{"formula": "rhombohedral double perovskite Ba2LaIrO6", "xc": "PBE", "V/N [Å3/atom]": 16.1}
{"formula": "Pb3HgMgTe5", "sg": "R3m", "case": "at 2 GPa", "xc": "PBE", "V/N [Å3/atom]": 31.0}
{"formula": "Au2Pb", "sg": "Fd-3m", "case": "+2.4% biaxial strain in the (110) plane", "xc": "SCAN", "V/N [Å3/atom]": 21.4, "measured": "unstrained Au2Pb (Fd-3m): volume = 20.75 Å³/atom (diffraction)"}
{"formula": "Cr2AgTe4", "sg": "Fd-3m", "case": "-0.5% biaxial strain in the (001) plane", "xc": "PET-OMat-S (machine-learned potential)", "V/N [Å3/atom]": 27.1, "measured": "unstrained Cr2AgTe4 (Fd-3m): volume = 26.25 Å³/atom (diffraction)"}
{"formula": "Fe2GeSi", "sg": "P21", "case": "at 3 GPa", "xc": "PBE", "V/N [Å3/atom]": 11.7}
{"formula": "Ti2AlN", "sg": "P63/mmc", "xc": "PBEsol", "V/N [Å3/atom]": 12.9}
{"formula": "TaW3Si8", "sg": "Pmmm", "case": "+3% biaxial strain in the (001) plane", "xc": "PBEsol", "V/N [Å3/atom]": 14.4}
{"formula": "Mg4Bi2O9", "sg": "P-3c1", "xc": "PBE", "V/N [Å3/atom]": 11.9}
{"formula": "Sn2HfTiO6", "sg": "Fm-3m", "xc": "TPSS", "V/N [Å3/atom]": 13.0}
{"formula": "Zn2FeSi", "sg": "Fm-3m", "case": "at 12 GPa", "xc": "PET-OMat-S (machine-learned potential)", "V/N [Å3/atom]": 12.1}
{"formula": "orthorhombic KCNS", "xc": "r2SCAN", "V/N [Å3/atom]": 20.9, "measured": "volume = 20.93 Å³/atom (diffraction)"}
{"formula": "Bi2O2S", "sg": "I4/mmm", "xc": "PBE", "V/N [Å3/atom]": 18.5}